crystal; symmetry; case; theory; remark; result; measured
C₇H₅NO₅; P1̄, No. 2; (001)-plane biaxial strain: -1.5%; r2SCAN+D3(BJ); -; m_h* (harmonic average over directions) 2.512 m0; -
NiAuAg3In; P-6m2; -; DFT-PBEsol; -; heat of formation 0.03 eV/atom; -
AgCu₈; P3̄1m, No. 162; +1% uniaxial deformation along [11̄00]; DFT-r2SCAN; -; "a 4.510 angstrom; length of lattice vector c 6.284 angstrom; calculated density 9.311 g/cc; mean nearest-neighbour (NN) spacing 2.514 angstrom; shortest bond length from Ag to its first coordination sphere 2.588 angstrom; distance from silver to the furthest atom in its first coordination sphere 2.624 angstrom"; -
BaIr2Cd5; Immm; -; MACE-MPA-0 (machine-learned potential); -; incompressibility 46 GPa; -
Na₂Ta₂Se₃S; P3m1, No. 156; -; DFT-PBEsol; -; m_h* (harmonic average over directions) 0.699 m0; -
Pd4Ag5; Immm; -3% biaxial strain in the (100) plane; EAM (force field); -; atomic volume 15.5 A^3/atom; -
NpH2; Fm-3m; +2.4% biaxial strain in the (001) plane, other dimensions held; DFT-HSE06; "not the ground state; doubtful: the cells may be in different spin or electronic states, so their differences needn't come from the stated change"; "total energy per atom referenced to zero strain 0.772 meV atom⁻¹; mean biaxial stress (tension positive) 2.994 GPa"; -
carbon dioxide; P4₂/mnm, No. 136; under an applied pressure of 1 GPa; HSE06+D3; -; calculated band-gap energy 8.38 eV; -
GaAl₇P₂As₆; Pm, No. 6; (100) biaxial strain, ε_∥ = +2%, ε_⊥ = 0; DFT-HSE06; -; "mean nearest-neighbour (NN) spacing 2.444 angstrom; shortest bond length from Ga to its first coordination sphere 2.445 angstrom; distance from gallium to the furthest atom in its first coordination sphere 2.511 angstrom"; -
CsHg₂GaTe₄; I222, No. 23; in the unit cell of CsHg₂InTe₄; DFT-r2SCAN; -; calculated direct gap E_g,dir 1.560 eV; -
MgVO₃; Cmcm, No. 63; -; rSCAN; -; "reflectivity at 589 nm 14.47 %; 589 nm refractive index 2.173; imaginary part of the refractive index at 589 nm 0.306; 193 nm refractive index 2.014; imaginary part of the refractive index at 193 nm 0.892"; -
Cd₃Pb₃S₂Se₄; P3m1, No. 156; -; SevenNet-0 (machine-learned potential); without LO-TO splitting; highest phonon wavenumber at q = 0 (without LO–TO splitting) 232 1/cm; -
C₈H₇BrO₂; P1̄, No. 2; under an applied pressure of 2 GPa; rVV10; "doubtful: the cell isn't fully relaxed; without LO-TO splitting"; highest phonon wavenumber at q = 0 (without LO–TO splitting) 3147 1/cm; -
rock-salt RbF; Fm-3m; -; CHGNet 0.3.0 (machine-learned potential); -; atomic volume 24.0 A^3/atom; volume 22.43 Å³/atom (diffraction)
Y₃Ni₂AgAl₃; P6̄2m, No. 189; -; DFT-PBEsol; -; D(E) averaged from about 0.2 eV below to about 0.2 eV above E_F 0.708 states/eV per atom; -
TlBiF₆; R3̄, No. 148; -; DFT-PBEsol; -; "calculated density 6.597 g/cc; mean nearest-neighbour (NN) spacing 2.137 angstrom; a 7.695 angstrom; length of lattice vector c 7.766 angstrom; mean Bi-site bond distance (CN = 6) 2.026 angstrom"; -
MnRh2S4; Fd-3m; -; DFT (LDA); -; "m_h* (harmonic average over directions) 1.417 m0; highest spin moment of any atom 3.933 Bohr magnetons"; -
WP₄; C2/c, No. 15; -; DFT (LDA); doubtful: it includes the strain energy of another functional's geometry; heat of formation -0.33 eV/atom; -
Cs₆O₂ClBr; Cmmm, No. 65; -; DFT (LDA); -; calculated band-gap energy 0.45 eV; -
Ti2W5; C2/m; -; DFT-PBEsol; -; lowest zone-centre optic mode frequency (negative when imaginary) 114.1 1/cm; -
Ta₄CrFe₃; I4/mmm, No. 139; I4/mmm chemical order, 50% hetero-pairs; MACE-MPA-0 (machine-learned potential); -; "G_H 88.22 GPa; E_VRH 235.2 GPa; Γ-point frequency of the computational cell's topmost phonon branch 283.9 1/cm; energy relative to the ordered P4/mmm structure -5.229 meV atom⁻¹; Hill-averaged Poisson ratio 0.333; longitudinal sound velocity v_l (polycrystalline) 5.097 km/s"; -
MgMnSi; P4/nmm, No. 129; +2.4% uniaxial deformation along [001]; DFT-r2SCAN; -; magnetization M 0.82 μB per atom; -
NaCuI₆; P1̄, No. 2; -; DFT-PBEsol; -; CBM effective mass 0.87 m0; -
LaAu₃As₂; C2/m, No. 12; -; PET-OMAD-S (machine-learned potential); -; lowest zone-centre optic mode frequency (negative when imaginary) 29.26 1/cm; -